First-principles data

Task: estimate the PBEsol result for orthorhombic Lu2Rh5B4 (Fmmm).
Answer: transverse wave speed cT in a polycrystalline solid 3.052 km s⁻¹ and elastic Debye temperature θD 431.8 K

Q: What does PBEsol give for Cd2Zn2TeS3 (Cm) (remark: doubtful: the gap is so narrow that the bands may be inverted)?
A: The CBM effective mass is 0.11 m0.

Task: estimate the PBEsol result for a Zn-for-Fe substitution in cubic FeCo2Ga (Fm-3m) (1 of 8 replaced).
Answer: density of states within about 0.4 eV of the Fermi energy 0.516 states/eV per atom, spin polarisation in the vicinity of the Fermi level -2.71 %, total spin magnetic moment of the cell 34.36 Bohr magnetons and highest spin magnetic moment among all atomic sites 2.763 Bohr magnetons

Task: estimate the PBEsol result for an As-for-Al substitution in tetragonal Pt3Al (P4/mbm) (1 of 8 replaced).
Answer: substitutional energy 2.32 eV

Q: What does r2SCAN give for monoclinic In3Bi3Te5Se (Cm) (remark: doubtful)?
A: The εs is 76.4.

Q: What does r²SCAN+rVV10 give for monoclinic Ca2PbSnO6 (P21/c)?
A: The cell volume per atom is 12.9 Å3/atom.

Q: What does HSE12 give for a neutral missing Se atom (site 1 of 6) in trigonal Hf5S2Se6Te2 (P3m1) (simulation box of 45 atoms)?
A: The density of states within about 0.4 eV of the Fermi energy is 0.224 states/eV per atom.

Q: What does HSE06 give for the (10-10) surface of 4H-SiC (P63mc) (8.0 Å film, hydrogen-capped)?
A: The computed smallest direct gap is 3.815 eV.
In experiments on bulk SiC (3C, F-43m), the smallest direct gap is 6.0 eV (298 K).

Task: estimate the LDA result for orthorhombic MgGePAs (I212121) (remark: doubtful: it includes the strain energy of another functional's geometry).
Answer: E_f -0.27 eV per atom

Q: What does PBEsol give for tetragonal Sc2MnGe2 (P4/mbm) (remark: not the ground state)?
A: The net spin moment is 0.47 μB/atom.

Q: What does r2SCAN give for the CuMoO4-III (100) surface (4.6 Å slab) (remark: not the ground state)?
A: The electron affinity (EA) is 4.65 eV.

Q: What does PBEsol+D3(BJ) give for tetragonal AuCu8 (I4/mmm) (remark: doubtful: it includes the strain energy of another functional's geometry)?
A: The E_f is 0.01 eV per atom.

Q: What does HSEsol give for monoclinic V9Ir (C2/m)?
A: The density of states within about 0.2 eV of the Fermi energy is 0.853 states/eV per atom.

Q: What does PBEsol give for Ag2Sn3Se8 (C2/m)?
A: The cell volume per atom is 25.2 Å3/atom.

Task: estimate the HSE06+D3(BJ) result for a sheet of Bi2Sb2S3Te3 (Pm) (2 layers).
Answer: IP 5.45 eV

Task: estimate the r²SCAN+rVV10 result for the (0001) surface of PdNi2 (P-3m1) (12.4 Å film).
Answer: E_vac − EF 4.90 eV

Q: What does rev-vdW-DF2 give for the orthorhombic ZrTiPt2Si2 (010) surface (Pmc21) (14.9 Å slab)?
A: The density of states within about 0.2 eV of the Fermi energy is 0.583 states/eV per atom.

Task: estimate the rev-vdW-DF2 result for an atomically thin sheet of monoclinic BiSb3SeTe5 (Cm) (2 layers thick).
Answer: CBM effective mass 0.09 m0

Q: What does HSE06 give for rhombohedral MgY2GeO6 (R-3)?
A: The E_f is -2.94 eV per atom.

Q: What does PBEsol give for a (11-20) film of Zr3O (about 11 Å thick, with Ti for the outermost Zr)?
A: The density of states within about 0.2 eV of the Fermi energy is 0.962 states/eV per atom, the spin polarisation in the vicinity of the Fermi level is 18.74 % and the highest spin magnetic moment among all atomic sites is 0.828 Bohr magnetons.

Q: What does PBEsol give for the hexagonal BaMn3As3 (0001) surface (P63/m) (10.2 Å slab)?
A: The net spin moment is 0.13 μB/atom.

Task: estimate the r2SCAN result for the orthorhombic Ti2BN (001) surface (Cmcm) (4.5 Å slab).
Answer: E_vac − EF 3.47 eV

Q: What does HSE12s give for the monoclinic SrTiO3 (010) surface (P21/m) (7.7 Å slab)?
A: The electron affinity (EA) is 1.14 eV.
In the lab, SrTiO3 (perovskite, Pm-3m) shows an electron affinity of 4.1 eV (single crystal).

Task: estimate the r2SCAN result for the (100) surface of Ca2MgAsSb (Cmc21) (8.8 Å film).
Answer: IP 3.86 eV